Simulation summary

Task: estimate the MACE-MPA-0 (machine-learned potential) result for trigonal ScInGaN3 in P3m1, trigonal (uniaxially strained by +1.5% along [0001]).
Answer: average volume per atom 11.5 Å3/atom

Q: What does HSE06 give for orthorhombic Cu2HgGeSe2Te2 in Fmm2, orthorhombic ((010) biaxial strain, ε = +0.8%) (remark: doubtful)?
A: The computed band gap E_g is 0.37 eV.

Q: What does PET-OMat-S (machine-learned potential) give for MnRu2Al in R-3m?
A: The average volume per atom is 13.2 Å3/atom.

Task: estimate the HISS result for VPdGe in P-62m (remark: not the ground state).
Answer: net spin moment 0.80 Bohr magnetons per atom

Task: estimate the r2SCAN+SOC result for Cd2HfZn3 in P4/mmm.
Answer: average volume per atom 17.6 Å3/atom

Task: estimate the PBEsol+SOC result for cubic TiFeNiAl in F-43m, cubic ((001) biaxial strain, ε = +1.5%).
Answer: DOS within ~0.2 eV of E_F 0.791 states/eV per atom, maximum local spin moment 0.335 μB and maximum absolute local orbital moment 0.008 μB

Q: What does non-SCC DFTB (tight binding) give for 15R-carborundum in R3m, rhombohedral ((11-20) biaxial strain, ε = +0.8%)?
A: The average volume per atom is 10.7 Å3/atom.
In the lab, unstrained SiC (P3m1) shows a volume of 10.35 Å³/atom (diffraction).

Task: estimate the r2SCAN result for orthorhombic Ca3Mg4Ag2La3 in Imm2, orthorhombic.
Answer: DOS within ~0.4 eV of E_F 0.787 states/eV per atom, G_VRH 19.04 GPa, E_Hill 48.45 GPa, max. Γ phonon freq. (computed cell) 224.3 cm⁻¹, mixing energy relative to CaMg2La and CaAg2La in the Fm-3m structure 30.96 meV/atom and Poisson's ratio (Voigt–Reuss–Hill average) 0.273

Task: estimate the PET-MAD-S 1.6 (machine-learned potential) result for hexagonal Mg3Sc in P63/mmc, hexagonal.
Answer: average volume per atom 22.9 Å3/atom

Task: estimate the r2SCAN result for rhombohedral BaCuGe2 in R-3m, rhombohedral.
Answer: ρ(300 K) 30.1 μΩ-cm

Task: estimate the r2SCAN result for KRbH2F4 in I422 (at 8 GPa) (remark: without LO-TO splitting).
Answer: maximum zone-center phonon frequency (no LO-TO splitting) 1537 cm⁻¹

Q: What does DD-RSH-CAM give for trigonal ordered In0.25Al0.75Sb0.25As0.75 in P3m1, trigonal?
A: The computed band gap E_g is 1.25 eV.

Task: estimate the PET-MAD-S 1.6 (machine-learned potential) result for trigonal NbVW in P-3m1, trigonal.
Answer: Debye temperature Θ_D from the average sound velocity 269.1 K

Task: estimate the WC result for trigonal MoSi2C3 in P3m1, trigonal.
Answer: average volume per atom 11.1 Å3/atom

Q: What does HSE06 give for InAl3Ga2N6 in Cm (+3% biaxial strain in the (001) plane)?
A: The computed band gap E_g is 3.27 eV.

Q: What does vdW-DF-cx give for Al2N in R-3m (remark: doubtful: it includes the strain energy of another functional's geometry)?
A: The formation energy per atom is -0.75 eV atom⁻¹.